Calculated properties

At the PET-OMat-S (machine-learned potential) level, CoAl2 (P-3m1) shows an elastic modulus C44 of 47.53 GPa. According to DFT (PBEsol), rock salt scandium mononitride (001) (13.6 Å slab) has a vacuum work function of 3.64 eV. At the PBE+D3(BJ) level, a sheet of HfPtSSe3 (Cm) (2 layers) shows an average distance from each atom to its closest neighbor of 2.516 Å, a height difference Δz between the highest and lowest atoms of 9.196 Å and a mean interlayer distance of 5.898 Å. At the DFT (PBEsol) level, the (11-20) surface of Pb2SnSe3 (P-3m1) (4.3 Å film) shows an average distance from each atom to its closest neighbor of 2.773 Å, a vertical distance between the film's topmost and bottommost nuclei of 2.055 Å and a smallest interatomic separation of 2.724 Å. According to WC, W₂Ag (001) (Fmmm) (6.9 Å slab) (remark: doubtful: it includes the strain energy of another functional's geometry) has an E_surf of 4.00 J/m^2. At the DFT-LDA level, Hf4Tl3 (P6/mmm) (remark: doubtful: it includes the strain energy of another functional's geometry) shows an E_f of 0.06 eV atom⁻¹. At the DFT (PBE) level, AgPt (P4/mmm) shows a GH of 26.64 GPa, a polycrystalline Young's modulus (Hill) of 75.33 GPa, a Poisson's ratio νH in the Hill approximation of 0.414, a longitudinal sound speed in the polycrystalline material of 3.461 km/s, a shear sound speed (polycrystalline) of 1.328 km/s and a θD from the mean sound velocity of 175.6 K. According to DFT (PBEsol), a neutral missing Ga atom in Au₅Ga (R32) (24-atom host supercell) has a density of states within about 0.4 eV of the Fermi energy of 0.342 states/eV per atom. According to DFT (PBEsol), neutral Th on the Fe site in ThFe₂CSi (Cmcm) (30-atom host supercell) has a density of states within about 0.4 eV of the Fermi energy of 0.677 states/eV per atom. In experiments on MoS2 (P63/mmc), the electron affinity is 4 eV. At the r2SCAN meta-GGA level, a two-dimensional structure of rhombohedral molybdenum(IV) sulfide (2L) (remark: doubtful) shows a CBM depth below vacuum of 4.29 eV. According to r2SCAN meta-GGA, Hf₂TiMoC₄ (010) (C2/m) (4.7 Å slab) has a vacuum work function of 3.79 eV. According to DFT (PBE), Au₄N₃F₃ (100) (C2) (13.4 Å slab) has a CBM depth below vacuum of 5.75 eV. At the PBE0 level, a neutral missing B atom in strontium boride (Pm-3m) (56-atom host supercell) (remark: doubtful: the moment doesn't fit the electron count, so bands are partly filled on this k-mesh) shows a computed energy separation between the highest filled and lowest empty states of 0.000 eV, a total spin magnetic moment of the cell of 0.744 Bohr magnetons and a largest single-site spin moment (m_max) of 0.219 Bohr magnetons. According to PBE+D3(BJ), the (001) surface of GeSiO4 (C2) (6.3 Å film) (remark: doubtful: it includes the strain energy of another functional's geometry) has an E_surf of 1.29 J/m^2. According to DFT (PBE), hafnium zirconate (110) (I4₁/a) (3.6 Å slab) has an ionization potential of 6.21 eV. In experiments on TaSe2 (P63/mmc), the volume is 21.58 Å³/atom (diffraction). At the PBE+D3(BJ) level, TaSe2 (P63/mmc) shows an atomic volume of 21.5 Å^3/atom.